Ga3PAsSb (P3m1) (P3m1 site ordering, fraction of unlike pairs = 25%) was studied in HSE06, where its calculated band gap equals 0.3 eV.
Within HSE06, CaPb2S3 (P-3m1) (cell parameters taken from CaSn2S3) is found to have a calculated smallest direct gap of 1.571 eV, a shear modulus (Hill average) of 36.97 GPa, a Young's modulus (Hill average) of 94.35 GPa, an elastic constant C11 of 114.6 GPa, an elastic constant C12 of 38.95 GPa and an elastic constant C13 of 54.98 GPa.
Within WC, Mn5Fe4Ni (P4/mmm) is found to have a density of states within about 0.2 eV of the Fermi level of 1.108 states/eV per atom, a spin polarisation near the Fermi level of 49.63 % and a largest spin moment on one atom of 2.652 μB.
Fe2PtNi9 (Cmmm) was studied in PBEsol, where its lattice constant a equals 5.003 Å, its lattice constant b equals 15.00 Å, its lattice constant c equals 3.507 Å, its density equals 10.53 g/cm³, its mean distance to the nearest neighbour equals 2.447 Å and its shortest distance from Pt to its first shell of neighbours equals 2.501 Å.
BaFeSbO6 (P312) (antiferromagnetic order between adjacent (10-11) planes) was studied in OFR2 (remark: doubtful: it includes the strain energy of another functional's geometry), where its energy relative to the ferromagnetic start equals -11.05 meV per Fe atom.
columbite-type tin dioxide was studied in SOGGA, where its median energy of the optical transitions equals 8.266 eV.
Within LDA, Fe2MnNi5 (Pmmm) is found to have a net magnetic moment of 1.3 μB/atom.
Within N12, Na2BeSnP2 (P3m1) is found to have a lowest optical phonon at the zone centre (negative if imaginary) of 55.09 cm⁻¹, a mean electronic relative permittivity of 9.040 and a long-wavelength refractive index (mean over directions) of 3.007.
VNi (Pmma) was studied in PBEsol, where its density of states within about 0.4 eV of the Fermi level equals 0.982 states/eV per atom, its shear modulus (Hill average) equals 94.12 GPa, its Young's modulus (Hill average) equals 248.2 GPa, its energy relative to the CsCl type structure equals -230.4 meV/atom, its Poisson's ratio (Hill average) equals 0.318 and its longitudinal speed of sound in a polycrystal equals 6.662 km/s.
AgSbTe2 (Cmmm) (on the lattice of AuSbTe2) was studied in LDA (remark: doubtful), where its mean Fermi velocity equals 8.132 10⁵ m/s.
Within r2SCAN, Mg5Ag6In (Immm) is found to have a formation energy of -0.2 eV/atom.
Within r2SCAN+D4, CaBi2S4 (R-3m) is found to have a mean electron effective mass of 0.31 m_e.
Within PET-OMat-S (machine-learned potential), TiRu2Ga (Fm-3m) (cell parameters taken from TiCo2Ga) is found to have a shear modulus (Hill average) of 130.0 GPa, a Young's modulus (Hill average) of 349.9 GPa, an elastic constant C11 of 509.4 GPa, an elastic constant C12 of 313.6 GPa, an elastic constant C44 of 157.2 GPa and a Poisson's ratio (Hill average) of 0.346.
KScIn2Br6 (R3) (R3 order with 60% unlike pairs) was studied in HSE06, where its lattice constant a equals 7.967 Å, its lattice constant c equals 20.41 Å, its density equals 3.521 g/cm³ and its mean distance to the nearest neighbour equals 2.851 Å.
Within PBEsol, Ba2InSnP (P21/m) is found to have a formation energy of -0.8 eV/atom.
zirconium dioxide (ZrO2) (Pbcn) was studied in r2SCAN, where its volume equals 12 Å³/atom. Experimentally, ZrO2 (P21/c) has a volume of 11.74 Å³/atom (diffraction).
Within rev-vdW-DF2, ZrSeTe (P21/m) (P = 8 GPa) is found to have a density of states within about 0.2 eV of the Fermi level of 0.300 states/eV per atom.
Na5InF8 (R-3m) (C2/m symmetry prior to optimization) was studied in HSE06, where its reflectance at 589 nm equals 1.553 %, its refractive index at 589 nm equals 1.285, its extinction coefficient at 589 nm equals 0.000, its refractive index at 193 nm equals 1.369 and its extinction coefficient at 193 nm equals 0.000.
Within LAK, YAlO3 (Pnma) (+3% biaxial strain in the (100) plane, other dimensions held) is found to have a mean electron effective mass of 1.76 m_e.
Within PBEsol, Mn3Co3Ni2 (Immm) is found to have a lowest optical phonon at the zone centre (negative if imaginary) of 43.66 cm⁻¹.
Within TASK, MnScSb2 (P-3m1) is found to have a net magnetic moment of 1.0 μB/atom.
FeIr2Zn (P4/mmm) (biaxially strained by +3% in the (001) plane) was studied in optB88-vdW, where its net magnetic moment equals 0.0 μB/atom.
HgTlAsSe (R3m) was studied in PET-OMAD-S (machine-learned potential), where its lowest optical phonon at the zone centre (negative if imaginary) equals 24.81 cm⁻¹.
NiCuSn (I4mm) (P = 8 GPa) was studied in r2SCAN, where its volume equals 14 Å³/atom.
Cr5Au3 (P4/mmm) was studied in MACE-MPA-0 (machine-learned potential), where its formation energy equals 0.2 eV/atom.
MnAsS4 (C2/m) (parallel spins) was studied in LDA, where its volume equals 18 Å³/atom.
Within LDA, Cs2SCl4Br2 (I4/mmm) is found to have a volume of 28 Å³/atom.
LaCuSe3 (R-3c) was studied in MACE-MPA-0 (machine-learned potential), where its bulk modulus equals 75 GPa.
Within HSEsol, BiSb5Te9 (P3m1) (cell parameters taken from InSb5Te9) is found to have a calculated band gap of 0.4 eV.
KAu2PO4 (I-42m) was studied in SevenNet-0 (machine-learned potential), where its volume equals 15 Å³/atom.
Within r2SCAN, ordered AlZrTe0.5Se0.5 (P4mm) (biaxially strained by +1% in the (110) plane) is found to have a volume of 22 Å³/atom.
Within r2SCAN, V5Co6Si (Cmmm) is found to have a volume of 12 Å³/atom.